Computed values

Zn4HfSiO8 in I-4, neutral Hf interstitial, 28-atom cell by DFT (PBEsol) => calculated widest gap near the Fermi level 0.860 eV, calculated gap between filled and empty levels 0.580 eV
trigonal S4 Se2 W3 in P3m1, trigonal by rev-vdW-DF2 => calculated widest gap near the Fermi level 0.784 eV, calculated gap between filled and empty levels 0.784 eV
tetragonal Hf3 O8 Zr1 in I-42m, tetragonal, neutral zirconium antisite on the hafnium site (ZrHf) (site 1 of 2), 24-atom host supercell by HSE06@PBE => calculated widest gap near the Fermi level 6.319 eV, calculated gap between filled and empty levels 6.319 eV
trigonal Pt1 S6 Sn2 in P-3m1, trigonal by HSE06@PBE => calculated widest gap near the Fermi level 1.380 eV, calculated gap between filled and empty levels 1.380 eV
S1 Se7 Sn4, neutral sulfur antisite on the selenium site (SSe) (site 4 of 7) in a sheet, 36-atom host supercell by HSE06 hybrid DFT => calculated widest gap near the Fermi level 1.507 eV, calculated gap between filled and empty levels 1.507 eV
rhombohedral Li2 Nb1 O6 Ta1 in R3, rhombohedral, cadmium-for-lithium substitution (CdLi) (site 1 of 2), 1/8 substitution by DFT (PBEsol) => calculated widest gap near the Fermi level 2.990 eV, calculated gap between filled and empty levels 0.000 eV
15R-carborundum in R3m, rhombohedral, neutral carbon vacancy defect (VC) (site 4 of 5), 40-atom host supercell by GFN1-xTB (tight binding) (remark: doubtful) => calculated widest gap near the Fermi level 0.321 eV [lab value: undoped SiC (15R, R3m): band gap = 2.9 eV (300 K)]
aluminium antimonide, neutral antimony vacancy defect (VSb), 32-atom host supercell by DFT (PBEsol) => calculated widest gap near the Fermi level 0.455 eV, calculated gap between filled and empty levels 0.000 eV [lab value: undoped AlSb (cubic, F-43m): band gap = 1.62 eV (298 K)]
trigonal Ga3 In1 S2 Se2 in P3m1, trigonal, neutral sulfur antisite on the selenium site (SSe) (next to 3 In), 32-atom host supercell by HSE06@PBE => calculated widest gap near the Fermi level 1.596 eV, calculated gap between filled and empty levels 1.596 eV
tetragonal Se2 Te1 in P4<sub>3</sub>2<sub>1</sub>2, tetragonal, neutral tellurium vacancy defect (VTe), 24-atom host supercell by HSE06@PBE => calculated widest gap near the Fermi level 0.995 eV, calculated gap between filled and empty levels 0.995 eV
tetragonal Be1 Li1 P1 in P4/nmm, tetragonal, neutral beryllium interstitial (Be<sub>i</sub>), 48-atom host supercell by r2SCANh => calculated widest gap near the Fermi level 1.642 eV, calculated gap between filled and empty levels 0.300 eV
monoclinic Ba2 O6 Ti1 Zr1 in Cm, monoclinic by DFT-LDA => calculated widest gap near the Fermi level 2.365 eV, calculated gap between filled and empty levels 2.365 eV [lab value: Ba2 O6 Ti1 Zr1 (alloy, Pm-3m): band gap = 3.3 eV (diffuse reflectance)]
rhombohedral Cu1 Mg1 O3 in R-3, rhombohedral by HSE06+D3(BJ)-ATM => calculated widest gap near the Fermi level 0.528 eV, largest spin moment on one atom 0.737 μB
1:2 ordered perovskite barium magnesium niobium oxide, neutral barium vacancy defect (VBa) (site 1 of 2), 30-atom host supercell by r2SCAN meta-GGA => calculated widest gap near the Fermi level 2.778 eV, calculated gap between filled and empty levels 0.000 eV
antifluorite dilithium sulfide in Fm-3m, cubic, neutral lithium vacancy defect (VLi), 48-atom host supercell by r2SCAN meta-GGA => calculated widest gap near the Fermi level 3.949 eV, calculated gap between filled and empty levels 0.000 eV
tetragonal hafnium zirconate in P-4m2, tetragonal, neutral hafnium interstitial (Hf<sub>i</sub>), 24-atom host supercell by HSE06@PBE => calculated widest gap near the Fermi level 3.283 eV, calculated gap between filled and empty levels 2.006 eV
Ge4S7Se in R3m by HSE06 hybrid DFT => calculated widest gap near the Fermi level 0.752 eV, calculated gap between filled and empty levels 0.752 eV
AlIn2Ga2P5 in I-4m2, Ge substituting for P (next to 4 In), 1 in 25 by DFT (PBE) => calculated widest gap near the Fermi level 0.853 eV, calculated gap between filled and empty levels 0.000 eV
InS, Sb substituting for S in a sheet, 12.5% Sb by DFT (PBE) (remark: doubtful: the moment doesn't fit the electron count, so bands are partly filled on this k-mesh) => calculated widest gap near the Fermi level 1.179 eV, calculated gap between filled and empty levels 0.000 eV
ZrSnHf2Si4O16 in Immm, neutral O vacancy (site 2 of 5), 24-atom cell by HSE06+D3(BJ)-ATM => calculated widest gap near the Fermi level 2.283 eV, calculated gap between filled and empty levels 1.764 eV
trigonal Ge1 Si5 in P-3m1, trigonal by HSE06@PBE => calculated widest gap near the Fermi level 1.132 eV, calculated gap between filled and empty levels 1.132 eV
orthorhombic H3 Li4 N3 Zn1 in Imm2, orthorhombic by DFT-LDA => calculated widest gap near the Fermi level 1.967 eV, calculated gap between filled and empty levels 1.967 eV
orthorhombic rubidium chloride in Cmmm, orthorhombic, -1.2% biaxial strain in the (110) plane by PBEsol+D3(BJ) => calculated widest gap near the Fermi level 4.983 eV, calculated gap between filled and empty levels 4.983 eV [lab value: unstrained RbCl (Fm-3m): band gap = 8.3 eV]
triclinic Cd3 S2 Se2 Zn1 in P1, triclinic, neutral cadmium vacancy defect (VCd) (next to 2 S and 2 Se), 32-atom host supercell by HSE06 hybrid DFT (remark: doubtful: the moment doesn't fit the electron count, so bands are partly filled on this k-mesh) => calculated widest gap near the Fermi level 1.416 eV, calculated gap between filled and empty levels 0.000 eV, net spin moment of the cell 1.005 μB, largest spin moment on one atom 0.250 μB
omeiite (OsAs<sub>2</sub>), iridium-for-osmium substitution (IrOs), doped at 1 in 8, biaxially strained by +0.5% in the (010) plane by PW91 => calculated widest gap near the Fermi level 0.432 eV, calculated gap between filled and empty levels 0.000 eV [lab value: undoped OsAs2 (Pnnm): optical gap = 0.9 eV (298 K, approximate, diffuse reflectance)]
Nowotny–Juza lithium zinc phosphide by r2SCAN meta-GGA => calculated widest gap near the Fermi level 1.579 eV, calculated gap between filled and empty levels 1.579 eV [lab value: band gap = 2.04 eV (optical measurement at room temperature)]
tetragonal PbTiO3 in P4mm, P substituting for O (next to 2 Ti), under +2% of biaxial strain in the (001) plane, 4.17% P by B3LYP (remark: doubtful) => calculated widest gap near the Fermi level 1.174 eV
monoclinic N8 Si5 Sn1 in Pm, monoclinic by AM05 => calculated widest gap near the Fermi level 3.032 eV, calculated gap between filled and empty levels 3.032 eV
tetragonal Ge1 O8 Si3 in P-4, tetragonal, boron-for-silicon substitution (BSi) (site 1 of 2), 1/6 substitution by HSE06@PBE => calculated widest gap near the Fermi level 4.625 eV, calculated gap between filled and empty levels 1.978 eV, net spin moment of the cell 1 μB, largest spin moment on one atom 0.271 μB
trigonal Al1 Ga1 N1 P1 in P3m1, trigonal, ε<sub>biaxial</sub> = -1%, strain plane (0001) in the ordered-cell basis by PBE0 => calculated widest gap near the Fermi level 0.484 eV, calculated gap between filled and empty levels 0.484 eV
tetragonal Al4 As1 P2 Sb1 in P-42m, tetragonal, germanium-for-phosphorus substitution (GeP), 1/8 substitution by DFT (PBE) => calculated widest gap near the Fermi level 0.350 eV, calculated gap between filled and empty levels 0.000 eV
monoclinic Al1 As3 Ga2 in Cm, monoclinic, neutral gallium antisite on the arsenic site (GaAs) (next to 1 Al and 3 Ga), 30-atom host supercell by mBJ => calculated widest gap near the Fermi level 1.364 eV, calculated gap between filled and empty levels 0.000 eV